Calculated properties

Formula	Space group	Case	Method	Result	lab value
Ge3N4	P31c	-	DFT (PBEsol)	a-axis length 8.224 Å; c 5.947 Å; ρ_calc 5.223 g/cc; mean nearest-neighbour distance 1.834 Å; shortest bond length from N to its first coordination sphere 1.827 Å; largest N–ligand distance in the first coordination shell 1.851 Å	a = 8.202, c = 5.941 Å (powder), density = 5.25 g/cm³ (α)
trigonal Sn2Pt2SSe7	#156	-	rev-vdW-DF2	a-axis length 3.794 Å; c 22.04 Å; ρ_calc 7.330 g/cc; mean nearest-neighbour distance 2.621 Å	-
NbVO4	Pmn21	+2.25% uniaxial strain along [010]	DFT (PBEsol)	a-axis length 2.970 Å; cell length b 9.577 Å; c 4.611 Å; ρ_calc 5.264 g/cc; mean nearest-neighbour distance 1.921 Å; shortest bond length from Nb to its first coordination sphere 1.867 Å	-
SnPtSe4	-	isolated sheet, uniaxial strain of -1.2% in the sheet plane, transverse to the shortest primitive vector	DFT (PBE)	a-axis length 3.824 Å; cell length b 6.510 Å; mean nearest-neighbour distance 2.566 Å; thickness t measured between outermost atomic centres 3.039 Å; shortest bond length from Pt to its first coordination sphere 2.536 Å; largest Pt–ligand distance in the first coordination shell 2.541 Å	-
WMoSe4	-	isolated sheet	DFT (PBEsol)	a-axis length 3.269 Å; cell length b 5.663 Å; mean nearest-neighbour distance 2.518 Å; thickness t measured between outermost atomic centres 3.337 Å	-
CaF2-type cobalt disilicide	-	at 3 gigapascals	DFT (PBEsol)	a-axis length 5.285 Å; ρ_calc 5.180 g/cc; mean nearest-neighbour distance 2.288 Å; shortest bond length from Si to its first coordination sphere 2.288 Å; largest Si–ligand distance in the first coordination shell 2.288 Å; (V − V0)/V0 -1.483 %	CoSi2 (CaF2 type, Fm-3m) at ambient pressure: a = 5.37 Å; CoSi2 (fluorite, Fm-3m) at ambient pressure: density = 4.94 g/cm³ (pycnometry)
monoclinic Ti3VO8	#8	(001) plane strained biaxially by -1%	r2SCAN meta-GGA	a-axis length 12.08 Å; cell length b 3.703 Å; c 6.560 Å; ρ_calc 3.812 g/cc; mean nearest-neighbour distance 1.830 Å; shortest bond length from V to its first coordination sphere 1.669 Å	-
triclinic In2Ga3AlAs6	#1	(001) plane strained biaxially by +2.4%	r2SCAN meta-GGA	a-axis length 4.192 Å; cell length b 6.689 Å; c 11.11 Å; ρ_calc 4.968 g/cc; mean nearest-neighbour distance 2.505 Å; shortest bond length from Ga to its first coordination sphere 2.460 Å	-
monoclinic Au2Ag3In5Sn2	#8	-	DFT (PBEsol)	a-axis length 10.30 Å; cell length b 4.587 Å; c 11.63 Å; ρ_calc 9.729 g/cc; mean nearest-neighbour distance 2.860 Å; β angle of the conventional unit cell 108.1 degrees	-
Na2SiO3	Cmc21	-	DFT (PBEsol)	a-axis length 10.55 Å; cell length b 6.098 Å; c 4.819 Å; ρ_calc 2.616 g/cc; mean nearest-neighbour distance 1.851 Å; shortest bond length from Si to its first coordination sphere 1.612 Å	a = 10.43, b = 6.02, c = 4.81 Å (diffraction, on the paper's own axes), density = 2.61 g/cm³ (orthorhombic, 293 K)
rhombohedral Cd7ZnS4Te4	#160	-	DFT (PBEsol)	a-axis length 4.307 Å; c 85.25 Å; ρ_calc 5.423 g/cc; mean nearest-neighbour distance 2.588 Å; shortest bond length from Zn to its first coordination sphere 2.312 Å; largest Zn–ligand distance in the first coordination shell 2.546 Å	-
orthorhombic Hf3Zr2N5	#71	(100) plane strained biaxially by +1%	r2SCAN meta-GGA	a-axis length 3.188 Å; cell length b 4.588 Å; c 16.23 Å; ρ_calc 11.02 g/cc; mean nearest-neighbour distance 2.259 Å; shortest bond length from N to its first coordination sphere 2.238 Å	-
tetragonal InPS4	#82	-	r2SCAN meta-GGA	a-axis length 5.753 Å; c 9.046 Å; ρ_calc 3.039 g/cc; mean nearest-neighbour distance 2.124 Å; shortest bond length from S to its first coordination sphere 2.049 Å; largest S–ligand distance in the first coordination shell 2.049 Å	a = 5.623 Å (tetragonal), density = 3.177 g/cm³ (tetragonal, calculated from X-ray cell)
cubic PbTiO3	Pm-3m	-	DFT (PBE)	a-axis length 3.969 Å; ρ_calc 8.050 g/cc; mean nearest-neighbour distance 2.149 Å	a = 3.96 Å (cubic perovskite); PbTiO3 (tetragonal perovskite, P4mm): density = 7.97 g/cm³
orthorhombic YScSb4	#38	at 0.5 gigapascals	DFT (PBE)	a-axis length 4.395 Å; cell length b 4.303 Å; c 16.40 Å; ρ_calc 6.646 g/cc; mean nearest-neighbour distance 3.113 Å; shortest bond length from Sb to its first coordination sphere 3.076 Å	-
tetragonal CoNiAl2	#123	-	DFT (PBEsol)	a-axis length 2.827 Å; c 5.755 Å; ρ_calc 6.194 g/cc; mean nearest-neighbour distance 2.457 Å; shortest bond length from Ni to its first coordination sphere 2.475 Å; largest Ni–ligand distance in the first coordination shell 2.475 Å	-